First-principles data

* CoTe (cobalt monotelluride) (P6₃/mmc), -0.75% biaxial strain in the (0001) plane: MACE-MPA-0 (machine-learned potential) (remark: without LO-TO splitting) highest zone-center phonon frequency 231 cm⁻¹
* ordered Hf₀.₅Ti₀.₅Ge (R3̄m): DFT-PBE (remark: without LO-TO splitting) highest zone-center phonon frequency 275 cm⁻¹
* Ga₃P₂As (P3m1), on the lattice of In3P2As: GFN1-xTB (tight binding) (remark: without LO-TO splitting) highest zone-center phonon frequency 259 cm⁻¹
* rock-salt cadmium(II) telluride (Fm3̄m): PET-OMAD-S (machine-learned potential) (remark: without LO-TO splitting) highest zone-center phonon frequency 84 cm⁻¹ [observed: CdTe (F-43m): highest zone-centre phonon = 141 cm⁻¹ (Raman scattering)]
* Au₄InBi (R3): PET-OMat-S (machine-learned potential) (remark: without LO-TO splitting) highest zone-center phonon frequency 164 cm⁻¹
* AgAlZr2O6 (P4/mmm): MACE-MPA-0 (machine-learned potential) (remark: without LO-TO splitting) highest zone-center phonon frequency 779 cm⁻¹
* K2NiF4-type barium orthoplumbate, at 10 GPa: DFT-PBE (remark: without LO-TO splitting) highest zone-center phonon frequency 639 cm⁻¹
* ordered AlP₀.₅As₀.₅ (R3̄m): DFT-PBEsol (remark: without LO-TO splitting) highest zone-center phonon frequency 327 cm⁻¹
* Cd2PCl (P3m1): PET-MAD-S 1.6 (machine-learned potential) (remark: without LO-TO splitting) highest zone-center phonon frequency 311 cm⁻¹
* VTiCN (P4/mmm): SevenNet-0 (machine-learned potential) (remark: without LO-TO splitting) highest zone-center phonon frequency 539 cm⁻¹
* rock-salt zirconium(III) nitride (Fm3̄m): DFT (LDA) (remark: without LO-TO splitting) highest zone-center phonon frequency 515 cm⁻¹
* Rb₅LiS₆ (Amm2): SevenNet-0+D3(BJ) (machine-learned potential) (remark: doubtful: it relaxed to a cell whose proportions differ from the given one's by over 8%; without LO-TO splitting) highest zone-center phonon frequency 486 cm⁻¹
* ceria (ceric oxide) (Fm3̄m), +0.5% biaxial strain in the (001) plane: DFT-PBEsol (remark: without LO-TO splitting) highest zone-center phonon frequency 438 cm⁻¹ [observed: unstrained CeO2 (fluorite, Fm-3m): highest zone-centre phonon = 465 cm⁻¹]
* CSi₃ (R3m): DFT-PBE (remark: without LO-TO splitting) highest zone-center phonon frequency 701 cm⁻¹
* NaGa₄ (I4/mmm): DFT-PBEsol (remark: without LO-TO splitting) highest zone-center phonon frequency 248 cm⁻¹
* rock-salt titanium(IV) carbide (Fm3̄m), -2% uniaxial strain along [001]: MEAM (force field) (remark: without LO-TO splitting) highest zone-center phonon frequency 731 cm⁻¹
* delafossite silver cobaltite (R3̄m): DFT-PBE (remark: without LO-TO splitting) highest zone-center phonon frequency 521 cm⁻¹
* BeAu₄Se₆ (R3̄m): MACE-MPA-0 (machine-learned potential) (remark: without LO-TO splitting) highest zone-center phonon frequency 236 cm⁻¹
* PtCu₄ (R3̄m): PET-OMat-S (machine-learned potential) (remark: without LO-TO splitting) highest zone-center phonon frequency 246 cm⁻¹
* MgOsO₃ (R3̄): MACE-MPA-0 (machine-learned potential) (remark: without LO-TO splitting) highest zone-center phonon frequency 633 cm⁻¹
* hcp Ru (P63/mmc): GFN1-xTB (tight binding) (remark: without LO-TO splitting) highest zone-center phonon frequency 197 cm⁻¹
* ZrBi (P63/mmc): DFT-PBEsol (remark: without LO-TO splitting) highest zone-center phonon frequency 188 cm⁻¹
* ordered In₀.₂₅Ga₀.₂₅Sc₀.₅N (P3m1): DFT-r2SCAN (remark: without LO-TO splitting) highest zone-center phonon frequency 673 cm⁻¹
* rock-salt ScN (Fm-3m), +2.4% biaxial strain in the (001) plane: DFT-PBEsol (remark: without LO-TO splitting) highest zone-center phonon frequency 349 cm⁻¹ [observed: ScN (Fm-3m): highest zone-centre phonon = 340.7 cm⁻¹ (film, spectroscopic ellipsometry)]
* ZrC (zirconium(IV) carbide) (Fm3̄m), on the lattice of TaC: DFT-PBEsol (remark: without LO-TO splitting) highest zone-center phonon frequency 575 cm⁻¹
* CdZn4SeTe4 (R-3m): MACE-MPA-0 (machine-learned potential) (remark: without LO-TO splitting) highest zone-center phonon frequency 132 cm⁻¹
* BiAs (bismuth arsenide) (R3m), on the lattice of BiSb: DFT-PBE (remark: without LO-TO splitting) highest zone-center phonon frequency 146 cm⁻¹
* ordered Mg₀.₈Zn₀.₂O (I4/m): DFT-PBE (remark: without LO-TO splitting) highest zone-center phonon frequency 512 cm⁻¹
* CaMgC₂O₆ (R3̄), on the lattice of CaCdC2O6: DFT-PBEsol (remark: without LO-TO splitting) highest zone-center phonon frequency 1387 cm⁻¹ [observed: unstrained CaMgC2O6 (R-3): highest zone-centre phonon = 1441 cm⁻¹ (295 K, Raman)]
* tetragonal copper monoiodide: r²SCAN+rVV10 (remark: without LO-TO splitting) highest zone-center phonon frequency 148 cm⁻¹ [observed: CuI (zinc blende (gamma), F-43m): highest zone-centre phonon = 133.3 cm⁻¹ (single crystal, 10 K, first-order Raman scattering)]
* ordered Si₀.₅Ge₀.₅ (Ama2), -0.8% uniaxial strain along [100]: DFT-r2SCAN (remark: without LO-TO splitting) highest zone-center phonon frequency 482 cm⁻¹ [observed: Si0.5Ge0.5 (diamond-type random alloy, Fd-3m): highest zone-centre phonon = 490 cm⁻¹ (film, 300 K, Raman scattering)]
* SrAl₂TiO₆ (R32): DFT-PBE (remark: without LO-TO splitting) highest zone-center phonon frequency 794 cm⁻¹